DFT results

With DFT-PBEsol, we obtain for the (010) surface plane of marcasite-type ruthenium diantimonide (6.7 Å thick film) a work function of 4.7 eV.
With PET-OMat-S (machine-learned potential), we obtain for the (11-20) surface plane of wurtzite cadmium telluride (14.0 Å thick film) a surface energy of 0.2 J/m².
With PBE0@PBE, we obtain for the (010) surface plane of GeSiO4 (space group Cmmm, No. 65) (6.1 Å thick film) a theoretical band gap of 5.1 eV.
Calculations on phosphorus on the sulfur site in SrS2 (strontium disulfide) (space group I4/mcm, No. 140) (1 out of 16) with hybrid DFT (HSE06) (remark: doubtful) yield a theoretical widest gap near the Fermi level of 1.125 eV and a net spin moment of the cell of 0.999 μB. Experiment gives SrS2 (C2/c) a band gap of 2.47 eV (nanostructure, diffuse reflectance).
With DFT-PBEsol, we obtain for the (110) surface plane of Ga3P2As (space group Cmc21, No. 36) (7.6 Å thick film) a mean distance to the nearest neighbour of 2.334 Å, a distance between the film's outermost nuclei of 7.113 Å and a shortest distance between two atoms of 2.289 Å.
With DFT (LDA), we obtain for Sn3HgSeTe3 (space group Amm2, No. 38) a formation energy of -0.3 eV per atom.
Calculations on a neutral vacant copper site in PtCuAl4 intermetallic (space group I422, No. 97) (periodic cell with 24 atoms) with DFT-PBEsol yield a mean outward shift of the defect site's first shell of neighbours of -0.028 Å and a largest shift of a host atom of 0.091 Å.
Calculations on titanium on the molybdenum site in beta-molybdenum digermanide (doped at 1 in 9, biaxially strained by +1% in the (001) plane) with DFT-PBEsol yield a density of states within about 0.4 eV of the Fermi level of 0.312 states/eV per atom.
Calculations on the (11-20) surface of α-GeTe (space group R3m) (10.4 Å film) with DFT-PBE yield a theoretical smallest direct gap of 0.656 eV.
Calculations on the (001) surface of NiSi (space group Pmmn) (4.7 Å film) with PET-OMat-S (machine-learned potential) yield a surface energy of 1.7 J/m².
Calculations on Sc2AlInO6 (scandium aluminum indium oxide) (space group R3, No. 146) with DFT (r2SCAN) yield a hole mass (harmonic mean over directions) of 1.666 m_e.
Calculations on a neutral Hg-on-Pd antisite in Cs2PdHgI6 (space group I4/mmm) (40-atom cell) with DFT (LDA) yield a theoretical widest gap near the Fermi level of 0.334 eV and a theoretical gap between filled and empty levels of 0.334 eV.
With r2SCAN+D3(BJ), we obtain for a 2D slab of InS (indium monosulfide) an ionization potential of 6.6 eV.
Calculations on Y substituting for Sc (site 2 of 2) in Sc3Al2N5 (space group C2/m) (1 in 9) with SCAN (remark: doubtful: it includes the strain energy of another functional's geometry) yield a substitution energy of 1.3 eV.
With DFT-PBE, we obtain for LaSi (lanthanum monosilicide) (space group Cmcm, No. 63) a lattice constant a of 4.586 Å, a lattice constant b of 13.42 Å, a lattice constant c of 6.648 Å, a density of 5.422 g/cm³, a mean distance to the nearest neighbour of 2.821 Å and a shortest distance between two atoms of 2.491 Å. Measurements on it find a = 4.562, b = 13.48, c = 6.626 Å (on the paper's own axes). Measurements on LaSi (orthorhombic, Pnma) find a density of 5.386 g/cm³ (X-ray density).
With DFT-PBE, we obtain for HfWO4 (hafnium tungsten oxide) (space group P4/mmm, No. 123) a density of states within about 0.2 eV of the Fermi level of 0.750 states/eV per atom.
With DFT (r2SCAN), we obtain for the (001) surface plane of MnNi2Ge2 (manganese nickel germanide) (space group Cmcm, No. 63) (4.8 Å thick film) (remark: doubtful: it includes the strain energy of another functional's geometry) a surface energy of 0.8 J/m².
Calculations on BaAg2TiS4 (barium silver titanium sulfide) (space group I222, No. 23) with rev-vdW-DF2 (remark: doubtful: it includes the strain energy of another functional's geometry) yield a formation energy of -1.2 eV per atom.
Calculations on manganese on the iron site in full-Heusler Co2FeAl (1 out of 8) with DFT-PBE yield a density of states within about 0.4 eV of the Fermi level of 0.411 states/eV per atom, a net spin moment of the cell of 38.99 μB and a largest spin moment on one atom of 2.944 μB.
With DFT-PBE, we obtain for the (100) surface of SrN2 (space group I4/mmm) (13.5 Å film) a density of states within about 0.2 eV of the Fermi level of 0.622 states/eV per atom.
With DFT-PBE, we obtain for the (111) surface plane of fluorite-type cobalt disilicide (12.4 Å thick film) a work function of 5.0 eV. As measured, CoSi2 (Fm-3m) has a work function of 4.62 eV (polycrystal).
Calculations on IrSn2 intermetallic (space group Fm-3m, No. 225) with DFT-PBEsol yield a lattice constant a of 6.341 Å, a density of 11.19 g/cm³, a mean distance to the nearest neighbour of 2.746 Å and a shortest distance between two atoms of 2.746 Å. Experimentally, it has a = 6.338 Å (fluorite type).
Calculations on ZrMoP (space group P-62m) with DFT-PBEsol yield a lattice constant a of 6.889 Å, a lattice constant c of 3.417 Å, a density of 7.737 g/cm³, a mean distance to the nearest neighbour of 2.566 Å and a shortest distance between two atoms of 2.434 Å.
Calculations on Al3GaN2As2 (space group Fmm2, No. 42) with DFT-PBEsol yield a mean distance from Al to its 2 nearest neighbours of 1.968 Å.